| formula | symmetry | case | functional | remark | result | experiment |
|---|---|---|---|---|---|---|
| ordered Ga₀.₈Al₀.₂P | Imm2 | -2.4% biaxial strain parallel to (001) | PBE | - | longest distance from Al to its first shell of neighbours 2.360 Å; strain normal to the (001) plane 2.050 % | - |
| Sn₂HfZrO₆ | P4/mmm | - | LAK | doubtful: it includes the strain energy of another functional's geometry | formation energy -2.61 eV per atom | - |
| fluorite-type cobalt disilicide | Fm3̄m | +1% biaxial strain parallel to (001) | GFN1-xTB (tight binding) | - | energy relative to the unstrained cell 1.207 meV/atom; mean in-plane stress, positive in tension 1.496 GPa | - |
| lithium metaphosphate (LiPO₃) | R3m | - | rVV10 | - | volume 14.9 Å³ per atom | LiPO3 (P21/c): volume = 11.91 Å³/atom (diffraction) |
| W3MoS3Se5 | P3m1 | -3.6% biaxial strain in the (0001) plane | CHGNet 0.3.0+D3(BJ) (machine-learned potential) | - | volume 18.1 Å³ per atom | - |
| Sn3S2Se4 | P3m1 | +0.75% uniaxial strain along [1-100] | r2SCAN+D3(BJ) | - | mean electron effective mass 0.37 electron masses | - |
| Gd6Ni2Ga | Immm | - | PBE+U | - | formation energy -0.29 eV per atom | - |
| CuZn₃O₄ | P3m1 | - | MACE-MPA-0 (machine-learned potential) | - | volume 12.3 Å³ per atom | - |
| wolframite nickel tungsten oxide | - | uniaxially strained by +3% along [100], zero transverse strain | B3LYP | not the ground state | largest spin moment on one atom 1.698 μB | unstrained NiWO4 (P2/c): ordered moment = 2.25 μB (single crystal, for Ni, single-crystal neutron diffraction) |
| Mn2HfSi2 | Pbcm | - | PBE | - | lattice constant a 7.503 Å; lattice constant b 7.134 Å; lattice constant c 5.061 Å | - |
| cubic lead(II) titanate | - | initial space group: Pm-3m | LDA (VWN) | - | calculated smallest direct gap 1.552 eV | - |
| SrSnO3 | P4/mbm | - | r2SCAN | doubtful: it includes the strain energy of another functional's geometry | energy relative to the Pm-3m structure -20.54 meV/atom | - |
| Li₂TaAsO₆ | R3 | - | r2SCAN | - | hole mass (harmonic mean over directions) 2.194 m_e | - |
| MgAuAl | F4̄3m | - | MACE-MPA-0 (machine-learned potential) | - | volume 20.2 Å³ per atom | - |
| MgNb₃ | Pm3̄n | - | PBEsol | - | formation energy 0.28 eV per atom | - |
| Cs2TiGe3O9 | P63/m | +1.5% biaxial strain in the (0001) plane | PBE | - | calculated band gap 2.93 eV | - |
| HfZr | Cmmm | - | RPBE | - | density of states within about 0.2 eV of the Fermi level 1.681 states/eV per atom; mean Fermi velocity 3.416 10⁵ m/s | - |
| L10 NiFe | - | -1.2% biaxial strain parallel to (001) | PBEsol | - | strain normal to the (001) plane 1.181 % | - |
| PbZnO₂ | P4/nmm | +3% biaxial strain parallel to (001) | PBE+D3(BJ) | without LO-TO splitting | highest zone-center phonon frequency 435 cm⁻¹ | - |
| PbSnSTe | Pmm2 | - | PBE | - | lowest optical phonon at the zone centre (negative if imaginary) -54.36 cm⁻¹ | - |
| Ba₂HfNbO₆ | P4/mmm | at 8 GPa | PBEsol | - | lattice constant a 4.061 Å; lattice constant c 8.132 Å; density 7.949 g/cm³; mean distance to the nearest neighbour 2.189 Å | - |
| Sc₂In₂Al₃N₇ | Cm | - | PBEsol | - | hole mass (harmonic mean over directions) 0.522 m_e | - |
| sodium hexafluoroindate (Na₃InF₆) | Fm3̄m | - | LDA | - | calculated band gap 4.75 eV | - |
| scandium sesquioxide (Sc₂O₃) | R3̄c | under uniaxial strain of -1% in the [0001] direction | PBE | - | calculated smallest direct gap 4.345 eV | unstrained Sc2O3 (cubic, Ia-3): band gap = 6.0 eV |
| boron nitride (BN) | Fmm2 | - | LDA | - | calculated smallest direct gap 4.416 eV | BN (hexagonal (layered), P63/mmc): smallest direct gap = 6.42 eV (film, 300 K, photocurrent excitation spectroscopy) |
| VNiGe | Pnma | - | PBE | - | lattice constant a 6.090 Å; lattice constant b 3.633 Å; lattice constant c 7.108 Å | - |
| Fe₂Se₃O₉ | P6₃/m | uniaxially strained by +3% along [0001], zero transverse strain | PBEsol | not the ground state | calculated band gap 0.36 eV | - |
| Sn₇Si₅ | P3m1 | under uniaxial strain of +2.4% in the [112̄0] direction | LAK | - | density of states within about 0.4 eV of the Fermi level 0.133 states/eV per atom | - |
| CrMoN₂ | Cm | - | SCAN | doubtful: the cells may differ in a second way, such as a distortion that only some of them made, so their differences needn't come from the stated change | density of states within about 0.4 eV of the Fermi level 0.482 states/eV per atom | - |
| Ba₂CaWS₆ | I4/m | +1% biaxial strain parallel to (100) | PBEsol | - | lattice constant c 10.36 Å; density 4.672 g/cm³; mean distance to the nearest neighbour 2.559 Å; shortest distance from Ba to its first shell of neighbours 3.147 Å; longest distance from Ba to its first shell of neighbours 3.483 Å; strain normal to the (100) plane -1.046 % | - |
| LiHg₆Cd | P4/mmm | - | PBE | - | density of states within about 0.2 eV of the Fermi level 0.311 states/eV per atom | - |
| Cu3Au-type Pt₃Sn | - | at 5 GPa | MACE-MPA-0 (machine-learned potential) | without LO-TO splitting | highest zone-center phonon frequency 174 cm⁻¹ | - |